Calculated properties

compound & space group & system & theory & calculated VBM–CBM gap [eV] & experiment \\
\hline
rutile MgF2 & P42/mnm & (110) surface, 13.1 Å film & HSE06 & 8.25 & bulk MgF2 (P42/mnm): band gap = 12.4 eV (reflectance) \\